[r2SCANh] Y2GaSc9N12 (C2/m) (remark: doubtful: it includes the strain energy of another functional's geometry): energy relative to the composition-weighted average of YSc3N4 and GaSc3N4 in their Cmmm forms = 12.99 meV atom⁻¹
[PET-OMAD-S (machine-learned potential)] Al3Ga2P3As2 (Cm): bulk elastic modulus = 75 GPa
[PET-OMat-S (machine-learned potential)] L10 InMg, (110) slab, film thickness 14.0 Å: surface energy = 0.50 J/m^2
[PET-OMAD-S (machine-learned potential)] Al5GaSb6 (Pm), Sn incorporated on the Al sublattice (site 2 of 5), 1 in every 10 substituted: substitution energy E_sub = 0.42 eV
[PBEsol] cuprite-type silver(I) oxide, (111) slab, film thickness 10.9 Å: calculated smallest valence-to-conduction band gap at the same k-point = 0.386 eV; vs measured: bulk Ag2O (Pn-3m): band gap = 1.2 eV (approximate value)
[LDA] rock-salt RbF (Fm-3m): V/N = 20.4 Å3/atom; vs measured: volume = 22.43 Å³/atom (diffraction)
[LAK] wurtzite AlSb (P63mc), (11-20) surface, 8.7 Å film: valence band maximum below the vacuum level = 5.25 eV; vs measured: AlSb (phase not stated): ionisation energy = 5.22 eV (photothreshold)
[PBEsol] LaAu (Pm-3m): a = 3.715 Å, D_calc = 10.88 g/cc, average nearest-neighbour interatomic distance = 3.217 Å, closest atom–atom distance = 3.217 Å
[PBE] Zn5CdS6 (P3m1), Ga incorporated on the Zn sublattice (site 3 of 5), 1 in every 15 substituted (remark: doubtful: the moment doesn't fit the electron count, so bands are partly filled on this k-mesh): total magnetic moment per cell = 0.875 μB, maximum spin magnetic moment on a single atom = 0.242 μB
[EAM (force field)] AlAg3 (I4/mmm), (100) slab, film thickness 8.0 Å: surface energy = 1.00 J/m^2
[r2SCAN+D3(BJ)] moncheite (platinum ditelluride), I incorporated on the Te sublattice, 1 in every 18 substituted: near-Fermi-level density of states (DOS, window half-width ≈ 0.4 eV) = 0.364 states/eV per atom
[PBE] Ni2PI (Cm), (010) slab, film thickness 7.4 Å: calculated E_gap = 0.00 eV